Calculated properties

Au9Zn2Cu in Cmmm was studied in DFT (r2SCAN), where its volume equals 16.4 Å³ per atom.
Within HSE12, rhombohedral cesium rubidium gadolinium sulfide CsRb3Gd4S8 in R-3m, #166 is found to have a volume of 28.6 Å³ per atom.
trigonal Bi2 Lu3 P1 in P-3m1, #164 (under biaxial strain of -0.75% in the (0001) plane) was studied in PET-OMat-S (machine-learned potential), where its volume equals 26.6 Å³ per atom.
Within DFT-PBEsol, In5As3S3 in Pmm2 (+2.4% biaxial strain in the (010) plane) is found to have a volume of 29.2 Å³ per atom.
Within rev-vdW-DF2, monoclinic B1 F2 in P2_1/c, #14 (remark: doubtful: two programs disagree under rev-vdW-DF2) is found to have a volume of 13.0 Å³ per atom. Experimentally, it has a volume of 14.07 Å³/atom (diffraction).
Within HISS, orthorhombic Ru2AgCu3 intermetallic in Amm2, #38 (+3% [001] uniaxial strain) is found to have a volume of 13.7 Å³ per atom.
Within DFT (r2SCAN), cubic magnesium tin oxide Mg6SnO8 in Fm-3m, #225 (under biaxial strain of -1.5% in the (001) plane) is found to have a volume of 10.1 Å³ per atom.
orthorhombic LiMgCu12Al2 intermetallic in Imm2, #44 (under biaxial strain of -0.8% in the (010) plane) was studied in DFT (r2SCAN), where its volume equals 12.0 Å³ per atom.